Computed values

Task: estimate the PET-OMAD-S (machine-learned potential) result for hexagonal Sc2Al [P63/mmc] (ε_biax = +1% in the (10-10) plane).
Answer: volume 20.9 Å³/atom

Q: What does HSE06 give for Cs2PbZn2S4 [C2/m]?
A: The calculated direct gap E_g,dir is 2.644 eV.

Q: What does PBEsol+DMFT give for rhombohedral NbSnPtSe6 [R3]?
A: The calculated band gap E_g is 0.00 eV.

Task: estimate the SOGGA11 result for tetragonal RbAgC2 [P4/mmm] (remark: doubtful: it relaxed to a cell whose proportions differ from the given one's by over 8%).
Answer: bulk elastic modulus 19 GPa

Q: What does LDA give for orthorhombic Na2SnBr4 [Cmmm]?
A: The wavenumber of the lowest-lying optical phonon at the Brillouin zone centre (negative if imaginary) is 38.89 cm^-1.

Q: What does TM give for hexagonal YZn2Ga6 [P6/mmm] (at the lattice parameters of YAl2Ga6)?
A: The electronic DOS in a window of about ±0.2 eV centered on the Fermi energy is 0.426 states/eV per atom.

Q: What does HSE06 give for CoNi [Pmma] (at 5 GPa)?
A: The total magnetic moment per atom is 1.33 μ_B/atom.
In experiments on Co0.5Ni0.5 (alloy, fcc, Fm-3m) at ambient pressure, the saturation moment per atom is 1.173 μB (298 K).

Task: estimate the r2SCAN result for orthorhombic Pt5Cu2Al7 [Cmmm] (ε_biax = -1.6% in the (001) plane) (remark: doubtful).
Answer: strain energy E_s 4.755 meV per atom

Q: What does r2SCAN+D3(BJ) give for hexagonal W3ReS8 [P-6m2] (+1.5% (0001) biaxial strain, out-of-plane dimension fixed)?
A: The electronic DOS in a window of about ±0.4 eV centered on the Fermi energy is 0.286 states/eV per atom, the strain energy E_s is 5.474 meV per atom and the mean in-plane stress (negative in compression) is 3.429 GPa.

Q: What does PBEsol give for monoclinic IrTa2Ge2 [C2/m]?
A: The volume is 16.1 Å³/atom.

Q: What does r2SCAN give for MnCu2 [Cmcm]?
A: The total magnetic moment per atom is 1.32 μ_B/atom.

Task: estimate the PET-OMat-S (machine-learned potential) result for LiRhNiGa [F-43m].
Answer: volume 12.3 Å³/atom

Task: estimate the r2SCAN result for rhombohedral In3Al4AsSb6 [R3m].
Answer: formation energy -0.26 eV/atom

Task: estimate the PET-OMAD-S (machine-learned potential) result for Al2Mo5 [C2/m].
Answer: bulk elastic modulus 205 GPa

Q: What does rMS-RPBEl give for tetragonal HfFePd6 [P4/mmm]?
A: The electronic DOS in a window of about ±0.2 eV centered on the Fermi energy is 0.467 states/eV per atom, the spin polarization near the Fermi level is -14.85 % and the max. atomic spin moment m_s is 3.526 Bohr magnetons.

Task: estimate the BEEF-vdW result for hexagonal Li6AsBi [P-6m2].
Answer: m_e* 0.29 m₀

Q: What does MGGAC give for orthorhombic Co6RuNi [Pmm2]?
A: The total magnetic moment per atom is 1.50 μ_B/atom.

Q: What does r2SCAN give for β-Nb2C [P-31m] (at 3 GPa)?
A: The electronic DOS in a window of about ±0.2 eV centered on the Fermi energy is 0.397 states/eV per atom.

Q: What does r2SCAN give for Co2AgCu [P4mm]?
A: The electronic DOS in a window of about ±0.2 eV centered on the Fermi energy is 0.552 states/eV per atom, the mean carrier speed at the Fermi energy is 5.160 10⁵ m/s, the spin polarization near the Fermi level is -51.01 %, the max. atomic spin moment m_s is 1.958 Bohr magnetons and the atomic orbital magnetic moment (most magnetic element) is 0.087 Bohr magnetons.

Task: estimate the rSCAN result for tetragonal Co2TaAl [P4/mmm].
Answer: formation energy -0.31 eV/atom

Q: What does PBEsol give for monoclinic MnCoPd2 [C2/m]?
A: The volumetric mass density is 10.06 g cm⁻³, the average nearest-neighbor distance is 2.629 angstrom, the length of lattice vector a is 8.716 angstrom, the cell length b is 2.717 angstrom, the lattice constant c is 4.634 angstrom and the β (conventional cell) is 100.7 degrees.

Q: What does rMGGAC give for orthorhombic Ir3AgCu2Al2 [Pmmm]?
A: The electronic DOS in a window of about ±0.2 eV centered on the Fermi energy is 0.420 states/eV per atom.

Task: estimate the HSE06+D3 result for skippenite (Bi2Se2Te) [R-3m].
Answer: calculated direct gap E_g,dir 1.331 eV and hole conductivity effective mass (directional harmonic mean) 0.464 m₀
In experiments on Bi2Se2Te (alloy, R-3m), the band gap is 0.25 eV (ARPES at 10-80 K).

Q: What does PET-MAD-S 1.6 (machine-learned potential) give for tetragonal Rb2CaMgSb2 [P-4m2] (under uniaxial strain of -0.5% in the [001] direction)?
A: The volume is 37.1 Å³/atom.

Q: What does GAM give for trigonal BaCuTeO6 [P312]?
A: The electronic DOS in a window of about ±0.2 eV centered on the Fermi energy is 0.656 states/eV per atom.

Task: estimate the SevenNet-0 (machine-learned potential) result for tetragonal Ag2CuSiSe4 [I-42m].
Answer: bulk elastic modulus 51 GPa

Task: estimate the PBEsol result for B20 NiSi [P213].
Answer: volume 11.2 Å³/atom
Experiment gives NiSi (Pnma) a volume of 12.10 Å³/atom (diffraction).

Task: estimate the r2SCAN result for hexagonal LiAlO2 [P63/mmc].
Answer: m_e* 0.51 m₀

Task: estimate the r2SCAN result for monoclinic AgAlSiS4 [C2].
Answer: hole conductivity effective mass (directional harmonic mean) 1.254 m₀

Task: estimate the BEEF-vdW result for Sc2PdGa2 [P4/mbm].
Answer: electronic DOS in a window of about ±0.2 eV centered on the Fermi energy 0.666 states/eV per atom

Q: What does PBEsol give for tetragonal Cr3Al4 [I4/mmm] (ε_biax = -2.4% in the (001) plane)?
A: The strain perpendicular to the (001) plane is 2.998 %.

Q: What does MACE-MPA-0+D3(BJ) (machine-learned potential) give for triclinic C8H8OS2 [P-1] (ε_biax = +0.5% in the (001) plane) (remark: doubtful: it relaxed to a cell whose proportions differ from the given one's by over 8%)?
A: The volume is 11.2 Å³/atom.
Experimentally, unstrained C8H8OS2 (P-1) has a volume of 10.56 Å³/atom (123 K, diffraction).